Compound; Space group; Case; Functional; Remark; Theoretical electronic band gap [eV]; measured
F8 K3 Rb1; Immm; -; hybrid DFT (HSE06); -; 0.00; -
Hf1 Se10 Sn4; P-3m1; -; r2SCAN+rVV10; -; 0.79; -
Ga3SbNAs3; Amm2; -; hybrid DFT (HSE06); -; 0.00; -
MoN2; P63/mmc; -; B3LYP; -; 2.02; -
Ti6VMoC4; R3m; -; hybrid DFT (HSE06); -; 0.00; -
3R-molybdenum disulfide; R3m; +3.6% [1-100]/[0001] shear strain; TASK; -; 1.26; -
Ga2 Mg1 Sc3; P4/mmm; same cell size and shape as Sc3ZnGa2; HSEsol; -; 0.00; -
anatase HfO2; I41/amd; +1% uniaxial strain along [001]; DFT (LDA); -; 4.30; unstrained HfO2 (phase not stated): band gap 5.65 eV (indirect)
marcasite-type ruthenium diantimonide; -; -; SCAN+rVV10; doubtful: the gap is so narrow that the bands may be crossed or inverted; 0.04; band gap 0.29 eV (orthorhombic marcasite-type, single crystal, electrical resistivity)
Au1 Ru1 Sn1 Ti1; I-4m2; -; LDA (VWN); -; 0.00; -
C3 Si2 Ti1; I-4m2; [001] axis strained uniaxially by -0.75%; hybrid DFT (HSE06); -; 1.69; -
K1 O1 Rb1; R-3m; -; DFT (PBEsol); -; 1.66; -
SrNi2As2; I4/mmm; +3% biaxial strain in the (100) plane; OFR2; -; 0.00; unstrained SrNi2As2 (I4/mmm): band gap 0 eV (a metal, no gap)
sodium bismuth sulfide; R-3m; same cell size and shape as NaBiSe2; DFT (r2SCAN); -; 1.59; NaBiS2 (alloy, Fm-3m): band gap 1.4 eV (nanostructure, optical absorption)
CuAu-ordered GaAlN2; -; -; GW (G0W0 from PBE); -; 4.31; -
Mo6RuCu; Pm-3; -; HISS; -; 0.00; -
MnAl; Pm-3m; +2% biaxial strain in the (111) plane; hybrid DFT (HSE06); -; 0.00; -
NbRh; P4/mmm; -; hybrid DFT (HSE06); -; 0.00; band gap 0 eV (L1_0, a metal, no gap)
Ba1 O3 Sb1; R-3; -; HISS+SOC; -; 2.18; Ba1 O3 Sb1 (breathing-distorted cubic perovskite, Fm-3m): smallest direct gap 2.54 eV (powder, 300 K, diffuse reflectance spectroscopy)
Al1 Ga1 N4 Sc2; C2/m; -; DD-r2SCANH; -; 2.35; -
Al2 Ru1 Zr1; F-43m; -; hybrid DFT (HSE06); -; 0.65; -
InS; Pnnm; +0.5% biaxial strain in the (001) plane; B1WC; -; 2.23; unstrained InS (orthorhombic, Pnnm): band gap 2.11 eV (single crystal, 10 K, optical absorption)
Ge1 Si4; I-4m2; at 1.5 GPa; DFT (r2SCAN); -; 0.67; Si0.8Ge0.2 (alloy, amorphous): optical gap 1.62 eV (film, hydrogenated (a-Si1-xGex:H), glow discharge)
MgCdSi2P4; I-4; +2.4% biaxial strain in the (001) plane; HLE17; -; 2.22; -
SnPtS2Se2; Cm; -; HSE03; -; 0.79; -
digallium pentatelluride; I4/m; (001) in-plane biaxial strain of -1.2%; DFT (r2SCAN); -; 1.21; Ga2Te5 (I4/m): smallest direct gap 1.36 eV (film, optical absorption corrected for scattering)
orthorhombic vanadium pentoxide; Pmmn; (001) in-plane biaxial strain of -1%; hybrid DFT (HSE06); -; 3.53; unstrained V2O5 (orthorhombic, Pmmn): optical gap 2.2 eV (single crystal, optical absorption edge)
LiSnF3; R3m; on the lattice of LiGeF3; hybrid DFT (HSE06); -; 4.82; -
Pb3 S1 Te3 Zn1; R3m; same cell size and shape as Pb3CdSTe3; hybrid DFT (HSE06); doubtful: a control may not isolate what it is meant to, or may not be quite as described; 0.70; -
GaSn; C2/m; -; hybrid DFT (HSE06); doubtful: it relaxed to a cell whose proportions differ from the given one's by over 8%; 0.00; -
Ge1 Lu2 Ni2 Si1; P-6m2; -; DFT (PBEsol); -; 0.00; -
Na1 Rh1 S1 Se1; R3m; -; DSH; -; 1.94; -